GaIn₂Te₂Se (P3m1), biaxially strained by -4.5% in the (0001) plane
functional: DFT-LDA
electronic density of states near the Fermi level (within about 0.2 eV): 0.398 states/eV per atom

PtSi (P213)
functional: PW91
electronic density of states near the Fermi level (within about 0.2 eV): 0.229 states/eV per atom

ZrBaTe₆ (Amm2), biaxially strained by +0.75% in the (001) plane
functional: PBE+D3(BJ)
longest Zr–neighbour distance in the first coordination sphere: 3.208 Å
out-of-plane strain normal to (001): -0.418 %

Mo₄S₅Se₃ (P3m1)
functional: PBE+D3(BJ)
heat of formation: -0.87 eV per atom

LiLaTiO4 (P4/nmm), -2.25% biaxial strain in the (001) plane
functional: PBE+D3(BJ)
strain energy: 5.344 meV atom⁻¹
avg. in-plane stress (+ = tension): -3.272 GPa

Sb₂Te₃ (Pnma)
functional: SevenNet-l3i5+D3(BJ) (machine-learned potential)
average volume per atom: 31.6 Å³ per atom
experiment: Sb2Te3 (R-3m): volume = 31.97 Å³/atom (302 K, diffraction)

AlIn₃Y₂N₆ (Cm)
functional: PET-MAD-S 1.6 (machine-learned potential)
heat of formation: -0.78 eV per atom

PtHfS₄ (P2/m), uniaxial strain ∥ [001]: -1.5%
functional: DFT-LDA
hole effective mass (harmonic mean over directions): 0.508 m0
strain energy: 1.356 meV atom⁻¹
tension-positive uniaxial stress: -1.428 GPa

Co₉S₈ (Fm3̄m), uniaxial strain ∥ [001]: -2%
functional: DFT-LDA
electronic density of states near the Fermi level (within about 0.4 eV): 0.375 states/eV per atom
strain energy: 3.966 meV atom⁻¹
tension-positive uniaxial stress: -5.056 GPa

Bi₂Te₂S (R3̄m)
functional: PBE+D3(BJ)
remark: doubtful: the gap is so narrow that the bands may be crossed or inverted
computed band gap: 0.10 eV
experiment: band gap = 0.22 eV (polycrystal, from the Seebeck coefficient against temperature)

Zr₂CSn MAX phase
functional: r²SCAN
average volume per atom: 18.1 Å³ per atom

SnTiBa₂O₆ (P4/mmm), uniaxial strain ∥ [100]: +3%
functional: PET-OMAD-S+D3(BJ) (machine-learned potential)
strain energy: 9.367 meV atom⁻¹
tension-positive uniaxial stress: 7.578 GPa